With WC, we obtain for Al2SbAs (P4/mmm) (remark: without LO-TO splitting) a highest Γ-point phonon frequency of 268 cm⁻¹.
Calculations on L10 FePt (P4/mmm) with DFT-r2SCAN (remark: without LO-TO splitting) yield a highest Γ-point phonon frequency of 238 cm⁻¹.
Experimentally, unstrained PbS (Fm-3m) has a highest zone-centre phonon of 65.04 cm⁻¹ (300 K, zone-centre TO phonon). With DFT-r2SCAN, we obtain for B1 PbS (+1% equibiaxial strain in (111)) (remark: without LO-TO splitting) a highest Γ-point phonon frequency of 46 cm⁻¹.
With PET-OMat-S (machine-learned potential), we obtain for Ti3InN (Pm-3m) (+2% biaxial strain in the (001) plane) (remark: without LO-TO splitting) a highest Γ-point phonon frequency of 604 cm⁻¹.
With DFT-PBEsol, we obtain for V4Co4SiGe3 (P-43m) (at 4 GPa) (remark: without LO-TO splitting) a highest Γ-point phonon frequency of 396 cm⁻¹.
With DFT-r2SCAN, we obtain for ZrCoAs (F-43m, #216) (+2.4% biaxial strain parallel to (001), zero out-of-plane strain) (remark: without LO-TO splitting) a highest Γ-point phonon frequency of 238 cm⁻¹.
With DFT-PBEsol, we obtain for BaCaS2O8 (R-3, #148) (remark: without LO-TO splitting) a highest Γ-point phonon frequency of 1145 cm⁻¹.
Calculations on LiSbS (C2/m, #12) (P = 3 GPa) with DFT-HSE06 (remark: without LO-TO splitting) yield a highest Γ-point phonon frequency of 434 cm⁻¹.
With DFT-PBEsol, we obtain for Mg2Cd2Hg2TeS5 (C2, #5) (uniaxial strain ε = +1.5% along [010]) (remark: without LO-TO splitting) a highest Γ-point phonon frequency of 336 cm⁻¹.
Experimentally, unstrained YVO4 (I41/amd) has a highest zone-centre phonon of 891.1 cm⁻¹ (Raman). With DFT-HSE06, we obtain for YVO4 (I41/amd, #141) (+3% shear, axes [001] and [100]) (remark: without LO-TO splitting) a highest Γ-point phonon frequency of 940 cm⁻¹.
Calculations on HfCuCd (P4/nmm) with DFT-HSE06 (remark: without LO-TO splitting) yield a highest Γ-point phonon frequency of 192 cm⁻¹.
With DFT-r2SCAN, we obtain for BaV2O6 (Pbam, #55) (lattice fixed to that of BaNb2O6) (remark: without LO-TO splitting) a highest Γ-point phonon frequency of 912 cm⁻¹.
With DFT-PBEsol, we obtain for Nb6Cr (C2/m) (+1% uniaxial strain along [100], other dimensions held) (remark: without LO-TO splitting) a highest Γ-point phonon frequency of 231 cm⁻¹.
With DFT-HSE06, we obtain for Cd3Zn3SeTe5 (P3m1, #156) (P = 1 GPa) (remark: without LO-TO splitting) a highest Γ-point phonon frequency of 223 cm⁻¹.
Measurements on HgTe (zinc blende, F-43m) find a highest zone-centre phonon of 116 cm⁻¹ (film, 1.5 K, resonant Raman scattering). Calculations on HgTe (F-43m, #216) (+1% equibiaxial strain in (110)) with DFT-PBEsol (remark: without LO-TO splitting) yield a highest Γ-point phonon frequency of 107 cm⁻¹.
With PET-OMat-S (machine-learned potential), we obtain for Ni2Ge (P63/mmc, #194) (+1% equibiaxial strain in (11-20)) (remark: without LO-TO splitting) a highest Γ-point phonon frequency of 294 cm⁻¹.
Calculations on Ir2Si3 (P-3m1, #164) with DFT-HSE06 (remark: without LO-TO splitting) yield a highest Γ-point phonon frequency of 363 cm⁻¹.
Calculations on Li2SnI6 (R-3) with r2SCAN+D3(BJ) (remark: without LO-TO splitting) yield a highest Γ-point phonon frequency of 242 cm⁻¹.
Calculations on Mg2Hg4Se5S (Cm) (+1.5% biaxial strain in the (100) plane) with DFT-r2SCAN (remark: without LO-TO splitting) yield a highest Γ-point phonon frequency of 330 cm⁻¹.
With DFT-r2SCAN, we obtain for LiScNiSi (F-43m, #216) (-1.2% equibiaxial strain in (001)) (remark: without LO-TO splitting) a highest Γ-point phonon frequency of 464 cm⁻¹.
Calculations on InGa5P5Sb (P3m1, #156) (lattice fixed to that of InGa5As5Sb) with DFT-r2SCAN (remark: without LO-TO splitting) yield a highest Γ-point phonon frequency of 338 cm⁻¹.
With DFT-PBEsol, we obtain for LiLa2RuO6 (C2/m) (remark: not the ground state; without LO-TO splitting) a highest Γ-point phonon frequency of 694 cm⁻¹.
Calculations on Sr2TaNO3 (Cmcm, #63) with SevenNet-0 (machine-learned potential) (remark: without LO-TO splitting) yield a highest Γ-point phonon frequency of 846 cm⁻¹.
Experimentally, MgSiO3 (R-3) has a highest zone-centre phonon of 802 cm⁻¹ (powder, 293 K, Raman spectroscopy). With rigid-ion Morse (force field), we obtain for LiNbO3-type MgSiO3 (remark: without LO-TO splitting) a highest Γ-point phonon frequency of 950 cm⁻¹.